DFT results

PET-OMat-S (machine-learned potential) gives La2Ni4Al3Si in P-4m2, #115 a formation energy from the elements of -0.6 eV/atom.

HSE06 hybrid DFT gives BeMn3Te4 in P-4m2, #115 a magnetization M of 0.0 μ_B/atom.

SevenNet-l3i5 (machine-learned potential) gives W3GeSi5 in I4mm, #107 (remark: without LO-TO splitting) a maximum zone-center phonon frequency (no LO-TO splitting) of 484 cm-1.

r2SCAN meta-GGA gives Pb2SnZr3O9 in P4/mmm, #123 (in the unit cell of Pb2SnTi3O9) an average nearest-neighbor distance of 2.128 Å and an average Zr-site bond length (6 nearest neighbors) of 1.967 Å.

Measurements on BeO (P63mc) find a band gap of 10.6 eV (wurtzite). DFT-LDA gives wurtzite beryllium monoxide a calculated Eg (direct) of 7.657 eV.

PET-OMat-S (machine-learned potential) gives MnFeSn2 in P4/mmm (remark: not the ground state; without LO-TO splitting) a maximum zone-center phonon frequency (no LO-TO splitting) of 237 cm-1.

r2SCAN meta-GGA predicts that Ba2CuO3 in Immm, #71 has an atomic volume of 17 Å³ per atom.

SevenNet-0 (machine-learned potential) gives ordered Sn0.25Ge0.75Te in R-3m, #166 a formation energy from the elements of -0.2 eV/atom.

r2SCAN+rVV10 predicts that In4Al2N3Sb3 in P3m1, #156 has a calculated band gap Eg of 0.0 eV.

MGGAC predicts that Mg2RuFeO6 in R3, #146 (R3-ordered, unlike-pair fraction 23%) (remark: doubtful) has a magnetization M of 0.8 μ_B/atom.

r2SCAN+rVV10 gives C14H24CoN2O15As4 in C2/c a formation energy from the elements of -0.6 eV/atom.

DFT (PBEsol) predicts that Ba2PH in P4/nmm, #129 (in the unit cell of Ba2AsH) has a c11 of 34.24 GPa, a c12 of 42.80 GPa, a c13 of 12.90 GPa, a c33 of 78.37 GPa and a c44 of 9.36 GPa.

r2SCAN meta-GGA predicts that BaLaFeBiO6 in Cm has a formation energy from the elements of -2.3 eV/atom.

DFT-LDA gives CoWSb2 in P6_3/mmc, #194 a formation energy from the elements of 0.2 eV/atom.

DD-r2SCANH predicts that C6H6O7 in P2_12_12_1, #19 has a calculated Eg (direct) of 9.063 eV.

Experimentally, C4H12Br6O4Ta2 (P-1) has a = 6.51, b = 7.174, c = 9.206 Å (100 K, X-ray diffraction, on the paper's own axes). r2SCAN+D3(BJ) predicts that C4H12Br6O4Ta2 in P-1, #2 (at 1 GPa) has a unit-cell edge length a of 6.288 Å, a lattice constant b of 7.089 Å, a c of 9.095 Å, a theoretical density of 4.179 g/cm3, an average nearest-neighbor distance of 1.492 Å and a shortest O–X distance (X in the first shell) of 1.404 Å.

PET-OMat-S (machine-learned potential) predicts that MgC2 (magnesium dicarbide) in P4_2/mnm, #136 (+3% (100) biaxial strain, out-of-plane dimension fixed) has a strain energy of 10.38 meV atom⁻¹ and a mean in-plane stress (negative in compression) of 3.968 GPa.

In experiments on Pb3O4 (P42/mbc) at ambient pressure, the band gap is 2.1 eV (powder, optical). r2SCAN meta-GGA gives Pb3O4 (trilead tetraoxide) in Pbam, #55 (at 9 GPa) a calculated band gap Eg of 1.1 eV.

DFT (PBEsol) gives RbPbIBr2 in Cmc2_1, #36 a calculated Eg (direct) of 2.621 eV.

r2SCAN meta-GGA gives VPbO2 in R-3m, #166 an atomic volume of 14 Å³ per atom.

HISS gives RbNaRhF6 in P312 an atomic volume of 18 Å³ per atom.

r2SCAN meta-GGA gives In2Ga2PSb3 in P3m1 (at 2 GPa) a unit-cell edge length a of 4.303 Å, a c of 14.32 Å, a theoretical density of 5.534 g/cm3, an average nearest-neighbor distance of 2.621 Å, a shortest Ga–X distance (X in the first shell) of 2.559 Å and a distance from gallium to the furthest atom in its first coordination sphere of 2.650 Å.

SevenNet-l3i5 (machine-learned potential) predicts that Pd3Al7 in Im-3m has a formation energy from the elements of -0.6 eV/atom.

r2SCAN meta-GGA gives Nb4W2CoCu in R-3m, #166 an atomic volume of 16 Å³ per atom.